DFT results

Compound; Symmetry; lab value; Functional; Remark; Result
InOsO4; P21/c; -; DFT (r2SCAN); -; formation energy from the elements -1.41 eV atom⁻¹
ZrCuSiP; P4/nmm, no. 129; -; DFT (PBE); -; formation energy from the elements -0.74 eV atom⁻¹
ZnWO4; P2/c; volume = 11.07 Å³/atom (293 K, diffraction); DFT (r2SCAN); -; cell volume per atom 11.0 Å³ per atom
SrCdSiS4; I-4, no. 82; SrCdSiS4 (orthorhombic layered, Ama2): band gap = 3.61 eV (powder, UV-vis-NIR diffuse reflectance); hybrid DFT (HSE06); -; calculated band-gap energy 3.27 eV
YMn2O5(OH); Cm; -; r2SCAN+rVV10; -; "maximum local magnetic moment 2.41 μB; Js 0.00 T; energy of the lowest non-ferromagnetic order relative to the ferromagnetic state -28 meV per magnetic atom"
C15 TaCo2; Fd-3m; TaCo2 (α, MgZn2 type, P63/mmc): density = 12.73 g/cm³ (X-ray density, X-ray diffraction); DFT (r2SCAN); -; "mass density 12.89 g cm⁻³; E_compound − E_competing phases 34 meV atom⁻¹; cohesive energy 5.91 eV atom⁻¹; Fermi-level density of states 0.68 per eV per atom"
HBO2; P212121, no. 19; -; mBJ; -; calculated difference between the lowest direct gap and the fundamental band gap in mBJ 0.00 eV
ScMnCo2Si2; P21/m, no. 11; -; DFT (r2SCAN); -; net magnetization 0.00 Bohr magnetons per atom
ScPdAl; Pnma, no. 62; -; DFT (r2SCAN); -; bulk modulus B 116 GPa
Pb(AsF6)F; P-1, no. 2; -; DFT (r2SCAN); -; net magnetization 0.00 Bohr magnetons per atom
Li3Rh2In3; I-42d, no. 122; -; DFT (r2SCAN); -; calculated band-gap energy 0.00 eV
Be3OF4; Amm2, no. 38; -; DFT (r2SCAN); without LO-TO splitting; highest-frequency Γ mode without LO–TO splitting 938 cm⁻¹